Computed values

NaErTi2O6 (space group Pmn21), (210) surface by r2SCAN -> γ_surf 1.19 J/m^2
Ca13Nb3Si8O36 (space group P1) by r2SCAN (remark: the magnetic order is undecided) -> magnetization M 0.02 μB/atom
Ba2GeSe2Te2 (space group P21/m, monoclinic) by r2SCAN -> magnetization M 0.00 μB/atom
Ba2Ge3Pd (space group Fmmm, orthorhombic), (1 1 0) slab by PBEsol -> γ_surf 0.71 J/m^2
CSiV2 (space group P63/mmc, hexagonal) by r2SCAN -> mean E_vac for a set of vacancies 1.84 eV
Cd2HgTe3 (space group Cc, monoclinic) by HSE06+D3 -> mean atomic volume 33.5 Å^3/atom
MoNb17O36Ti6 (space group P1, triclinic) by r2SCAN+U -> calculated band gap 0.73 eV
BaIn2P2 (space group P63/mmc, hexagonal) by r2SCAN+rVV10 -> magnetization M 0.00 μB/atom
SrMg2O3 (space group Immm) by r2SCAN (remark: without LO-TO splitting) -> ω_max(Γ) 564 1/cm
B2Pd13 (space group P-1, triclinic), (1 0 1) slab by RPBE -> vacuum work function 4.44 eV
AgBi2Y (space group P4/nmm, tetragonal), (1 1 2) slab by r2SCAN -> γ_surf 0.59 J/m^2
CaLa2O7W (space group P21/c, monoclinic) by HSE06 -> calculated band gap 4.51 eV
xenotime yttrium orthophosphate by r2SCAN -> compression modulus 150 GPa [observed: bulk modulus = 149 GPa (zircon, 300 K, synchrotron powder XRD)]
LiN8Ti7 (space group Pmmm, orthorhombic) by r2SCAN -> mass density 5.03 g/cm^3, energy above the convex hull of competing phases 14 meV atom⁻¹, cohesion energy 6.39 eV per atom, D(EF) 0.34 per eV per atom
Bi16Cs20N (space group Pm, monoclinic), treated as non-magnetic by r2SCAN+rVV10 -> E_form -0.48 eV per atom
orthorhombic diarsenic pentoxide by HSE06 -> calculated band gap 3.76 eV
Co2IMg2 (space group P63/mmc, hexagonal) by r2SCAN -> mean atomic volume 20.3 Å^3/atom
B3V2 (space group Cmcm, orthorhombic), dilute Ag impurity by r2SCAN -> solution energy of Ag relative to its pure element 3.46 eV, silver solution energy E_sol at saturation 3.46 eV, lattice volume change per dissolved silver atom 5.3 Å3
six-layer hexagonal barium ruthenate, (10-10) slab by r2SCAN -> r²SCAN ΔE_ads(H) -1.024 eV, ΔE_ads(CO) at the r²SCAN level -2.02 eV, E_ads(H) − E_ads(CO) (r²SCAN) 1.00 eV
Ga2O5Zr (space group Cmcm, orthorhombic) by r2SCAN -> E_form -2.61 eV per atom
PtSnY (space group P-62m, hexagonal) by r2SCAN -> E_form -1.18 eV per atom
PtSr4 (space group Cmce, orthorhombic) by r2SCAN -> E_form -0.47 eV per atom
Pt2Cu3 (space group R-3m) by r2SCAN+rVV10 -> E_form -0.14 eV per atom
defect chalcopyrite zinc aluminum selenide by r2SCAN+rVV10 -> modulus of rigidity (G) 28 GPa, modulus of elasticity in tension 71 GPa
Pb4Sn11TaTe16 (space group Cm, monoclinic), (0 1 0) slab by r2SCAN+rVV10 -> γ_surf 0.47 J/m^2
Cu2MgSnTe4 (space group I-42m, tetragonal), (0 0 1) slab by the study of adsorption in HSE06+D4 (starting from r2SCAN+rVV10's structures) (remark: at this coverage) -> HSE06+D4 adsorption energy of hydrogen 1.20 eV
As7CoHg8P8 (space group P1, triclinic) by r2SCAN -> compression modulus 26 GPa
zinc cyanamide (space group R-3m, rhombohedral) by the study of doping limits (r2SCAN+rVV10, against HSE06's band edges) -> p-type Fermi-level pinning energy above the valence-band maximum 0.81 eV, n-type Fermi-level pinning position below the conduction band edge 0.74 eV
In2S8Zn5 (space group I-4m2, tetragonal) by r2SCAN -> calculated direct gap Eg^dir 2.01 eV [observed: In2S8Zn5 (P3m1): band gap = 2.88 eV (powder, diffuse reflectance)]
HfZrGe4 (space group Amm2) by PBEsol -> calculated band gap 0.00 eV
Cl5DyK2 (space group Pnma, orthorhombic) by G0W0@r2SCAN (remark: 4f levels left out) -> calculated fundamental band gap from G₀W₀ 8.30 eV
Al4C4Si (space group Pnma, orthorhombic), (1 0 0) slab by r2SCAN (remark: may be polar) -> γ_surf 2.06 J/m^2